{"formula": "K2SbBr5", "sg": "C2", "xc": "PET-OMAD-S (machine-learned potential)", "remark": "without LO-TO splitting", "highest optical phonon frequency at Γ [cm^-1]": 160}
{"formula": "Pb3Sn2SeTe4", "sg": "I4/mmm", "xc": "HISS", "calculated E_gap [eV]": 0.44}
{"formula": "SnBiSe3", "sg": "P21/m", "case": "(010) surface, 8.1 Å film", "xc": "DFT-PBEsol", "valence band maximum below the vacuum level [eV]": 4.88}
{"formula": "Ca6Ag16N", "sg": "Im-3m", "case": "Zr(Ca) defect, 1 in 12", "xc": "HSE12s", "average DOS within approximately ±0.4 eV of the Fermi level [states/eV per atom]": 0.353}
{"formula": "YSc6InN8", "sg": "C2/m", "case": "neutral In-on-Sc antisite (site 1 of 3), 32-atom cell, from the pure elements", "xc": "DFT-HSE06", "remark": "doubtful: it includes the strain energy of another functional's geometry", "E_form [eV]": 4.70}
{"formula": "Pt2PdSi4", "sg": "R-3m", "case": "(10-11) surface, 9.9 Å film", "xc": "HISS", "remark": "doubtful: it includes the strain energy of another functional's geometry", "specific surface energy [J/m²]": 1.14}
{"formula": "Fe2Si (diiron silicide)", "sg": "P4/mmm", "case": "(101) slab, 10.5 Å film", "xc": "BEEF-vdW", "net magnetic moment μ [μB per atom]": 0.90}
{"formula": "Zn6Se5Te", "sg": "P31m", "case": "(10-10) slab, 12.1 Å film", "xc": "DFT-r2SCAN", "valence band maximum below the vacuum level [eV]": 5.89}
{"formula": "CrIr", "sg": "Cmmm", "case": "(100) surface, 11.4 Å film", "xc": "DFT-r2SCAN", "remark": "doubtful", "average DOS within approximately ±0.2 eV of the Fermi level [states/eV per atom]": 0.910, "spin polarization near the Fermi level [%]": -10.61, "largest atomic spin magnetic moment [μB]": 3.419}
{"formula": "Cs3PdH5", "sg": "P4/mbm", "case": "Vac(H)^× defect (1-fold site), 36-atom cell", "xc": "DFT-r2SCAN", "mean outward displacement of first-shell atoms from the defect site [Å]": 0.041, "largest host-atom relaxation distance [Å]": 0.158}
{"formula": "Y2ScRh3", "sg": "Cmmm", "case": "(010) slab, 14.1 Å film", "xc": "DFT-HSE06", "remark": "doubtful: it includes the strain energy of another functional's geometry", "specific surface energy [J/m²]": 1.26}
{"formula": "Hf2CN", "sg": "I41/amd", "case": "(101) slab, 8.1 Å film", "xc": "rMS-RPBEl", "work function φ [eV]": 2.10}
{"formula": "MgNiO3", "sg": "R-3", "case": "(0001) slab, 18.0 Å film", "xc": "DFT (LDA)", "remark": "doubtful: it includes the strain energy of another functional's geometry", "specific surface energy [J/m²]": 1.10}
{"formula": "ordered PbS0.625Se0.375", "sg": "Pm", "case": "Cl(S) defect (site 2 of 5), 1 in 10", "xc": "DFT-r2SCAN", "ΔE_sub [eV]": -0.09}
{"formula": "Fe5WSi4", "sg": "P4/mmm", "case": "(110) slab, 3.8 Å film", "xc": "MACE-MPA-0 (machine-learned potential)", "specific surface energy [J/m²]": 1.93}
{"formula": "TaWN2", "sg": "Cmc21", "case": "(010) slab, 8.7 Å film", "xc": "DFT-HSE06", "remark": "doubtful: it includes the strain energy of another functional's geometry", "specific surface energy [J/m²]": 2.38}
{"formula": "CaAu2GaAl", "sg": "I-4m2", "case": "(100) slab, 4.1 Å film", "xc": "r2SCAN+SOC", "average DOS within approximately ±0.2 eV of the Fermi level [states/eV per atom]": 0.904}
{"formula": "Ca2ZnGa3Al4", "sg": "P-4m2", "case": "neutral Ga interstitial, 30-atom cell", "xc": "vdW-DF2", "average DOS within approximately ±0.4 eV of the Fermi level [states/eV per atom]": 0.290}
{"formula": "LaAlWO6", "sg": "P312", "case": "(11-20) slab, 10.1 Å film", "xc": "DFT (LDA)", "calculated lowest direct band-gap energy E_dir [eV]": 2.786}
{"formula": "Sr2AsI", "case": "(11-20) slab, about 9 Å thick (on the ordered crystal's own axes)", "xc": "HSEsol", "calculated lowest direct band-gap energy E_dir [eV]": 1.730}
{"formula": "Mg2Pd9In", "sg": "P4/mmm", "case": "In(Pd)^× defect (site 4 of 4), 24-atom cell, from the pure elements", "xc": "DFT-HSE06", "remark": "doubtful: it includes the strain energy of another functional's geometry", "E_form [eV]": -1.24}
{"formula": "ordered Sc2Te0.25S0.75", "sg": "I4mm", "xc": "DFT-PBEsol", "remark": "doubtful: the cell and its end members may not have kept one structure", "Sc2S–Sc2Te mixing energy (P4/nmm endmembers as reference) [meV/atom]": 93.58}
{"formula": "calcium titanate-type magnesium aluminium oxide", "case": "Se(Al) defect, 1 in 12", "xc": "MACE-MPA-0 (machine-learned potential)", "ΔE_sub [eV]": 8.47}
{"formula": "In3GaAl8As12", "sg": "Cm", "xc": "r2SCAN-L", "remark": "doubtful: it includes the strain energy of another functional's geometry", "InAl2As3–GaAl2As3 mixing energy (Imm2 endmembers as reference) [meV/atom]": 2.785}
{"formula": "V2FePt5", "sg": "Cmmm", "xc": "DFT-PBEsol", "remark": "doubtful", "average DOS within approximately ±0.4 eV of the Fermi level [states/eV per atom]": 0.865, "spin polarization near the Fermi level [%]": -39.21, "largest atomic spin magnetic moment [μB]": 2.673, "VPt3–VFe3 mixing energy (I4/mmm endmembers as reference) [meV/atom]": -55.24}
{"formula": "MgGa3", "sg": "Pm-3m", "case": "Si substituting for Ga, 1 in 24", "xc": "DFT-HSE06", "ΔE_sub [eV]": 0.70}
{"formula": "Sc3As2Se", "sg": "C2/m", "xc": "MS0", "average DOS within approximately ±0.4 eV of the Fermi level [states/eV per atom]": 0.297}
{"formula": "ScTaS4", "sg": "P2/m", "case": "sheet, 3 layers", "xc": "HSE06+D3", "calculated E_gap [eV]": 0.76}
{"formula": "CePdSb2", "sg": "P4/nmm", "case": "Vac(Sb)^× defect (4-fold site), 32-atom cell", "xc": "DFT-PBEsol", "remark": "doubtful: the average over energy may be far from the value at the Fermi level itself, and can even change the other way", "average DOS within approximately ±0.4 eV of the Fermi level [states/eV per atom]": 2.176}
{"formula": "EuH2 (europium dihydride)", "sg": "Pnma", "case": "(001) slab, 10.4 Å film", "xc": "DFT-HSE06", "calculated E_gap [eV]": 1.38, "measured": "bulk EuH2 (Pnma): band gap 1.85 eV (optical absorption)"}
{"formula": "NaZr2AsTe2", "sg": "R-3m", "case": "(11-20) slab, 4.0 Å film", "xc": "DFT-r2SCAN", "avg. NN distance rNN [Å]": 2.790, "geometric slab thickness excluding atomic radii [Å]": 2.900, "shortest interatomic contact [Å]": 2.636}
{"formula": "InGa3N2As2", "sg": "R3m", "xc": "HSE12", "calculated energy separation between the highest filled and lowest empty states [eV]": 0.000}